Computed values

vdW-DF2 run on K₂CaHfS₄ (P2/m) finished: ΔH_f = -2.02 eV per atom
SG4 run on PtAu (P4/nmm) finished: basal-plane ρλ = 6.894 10⁻¹⁶ Ω m², ρλ figure of merit for c-axis transport = 10.78 10⁻¹⁶ Ω m²
r2SCAN run on InB₄NAs₄ (R3m) finished: D_calc = 5.521 g/cc, average nearest-neighbor distance = 1.974 angstrom, unit-cell parameter a = 3.414 angstrom, c = 42.16 angstrom, avg. 1NN shell distance (B site) = 2.041 angstrom
HSE06 run on RbKZn₂P₂ (P-3m1) finished: unit-cell parameter a = 4.102 angstrom, c = 10.55 angstrom, D_calc = 3.426 g/cc, average nearest-neighbor distance = 2.760 angstrom
LDA run on TlCl₂Br (Cm) (remark: doubtful: it includes the strain energy of another functional's geometry) finished: ΔH_f = -0.85 eV per atom
r2SCAN run on Na₂LaBiTeS₃ (Pm) finished: total (electronic + ionic) dielectric constant = 26.7
HISS+SOC run on Ca₃PBrI₂ (Pm) finished: calculated energy band gap = 3.26 eV
PBEsol run on Ca₂MgPAs (Cmc2₁), biaxially strained by +2.4% in the (010) plane, cell otherwise fixed finished: total (electronic + ionic) dielectric constant = 17.3
PET-OMat-S (machine-learned potential) run on SrCaIr₂Si₂ (P4mm) finished: Voigt–Reuss–Hill shear modulus = 42.55 GPa, E_Hill = 100.2 GPa, stiffness matrix element C11 = 186.8 GPa, stiffness matrix element C12 = 58.59 GPa, stiffness matrix element C13 = 24.38 GPa, stiffness matrix element C33 = 35.34 GPa
HSE06 run on CdAlInGeSbAs₃ (P1) finished: average electron effective mass = 0.05 m0
DD-RSH-CAM+SOC run on RbScTe₂ (R-3m), uniaxial [1-100] strain of +1% finished: calculated energy band gap = 1.70 eV
LDA run on Ta2CuAl (I4/mmm) finished: ΔH_f = -0.09 eV per atom
HSEsol run on Ag5Sn (P-62m) finished: atomic volume = 17.7 Å^3/atom
PBEsol run on NbVS5 (Pnma) finished: density of states within about 0.4 eV of the Fermi energy = 0.407 states/eV per atom
LDA run on Na5LiO6 (Cm) (remark: doubtful: it includes the strain energy of another functional's geometry) finished: ΔH_f = -1.35 eV per atom
optB88-vdW run on Ca₂Au₂AsSb (P3m1) (remark: without LO-TO splitting) finished: maximum zone-center phonon frequency (no LO-TO splitting) = 204 cm-1
HSE06 run on Be₃Zn₃S₅Se (P3m1) finished: calculated energy band gap = 3.05 eV
PBEsol run on BaPt (R-3m) (remark: without LO-TO splitting) finished: maximum zone-center phonon frequency (no LO-TO splitting) = 152 cm-1
rVV10 run on Zr₃S₅Te (P3m1) finished: calculated energy band gap = 0.00 eV
PET-OMat-S (machine-learned potential) run on Pt₂PdGe (Fmmm) finished: atomic volume = 15.5 Å^3/atom
PET-MAD-S 1.6+D3(BJ) (machine-learned potential) run on chalcopyrite MgSiN₂ (remark: without LO-TO splitting) finished: maximum zone-center phonon frequency (no LO-TO splitting) = 890 cm-1 [expt.: MgSiN2 (wurtzite-derived orthorhombic, Pna21): highest zone-centre phonon = 1026 cm⁻¹ (powder, Raman)]
PBEsol run on BaSr3Mg4 (Im-3m) finished: D_calc = 2.854 g/cc, average nearest-neighbor distance = 3.609 angstrom, unit-cell parameter a = 8.334 angstrom, avg. distance from Ba to its 8 NNs = 3.609 angstrom, avg. distance from Sr to its 8 NNs = 3.609 angstrom
r2SCAN run on W₂IrRu (Cmmm) finished: density of states within about 0.2 eV of the Fermi energy = 0.727 states/eV per atom, ⟨v_F⟩ = 5.651 10⁵ m/s, Voigt–Reuss–Hill shear modulus = 167.1 GPa, E_Hill = 431.3 GPa, Poisson's ratio (Hill) = 0.290, polycrystalline longitudinal sound velocity = 5.540 km/s
HSE06 run on SnSi5C6 (P3m1), -1.6% biaxial strain in the (0001) plane finished: calculated minimum vertical band gap = 3.290 eV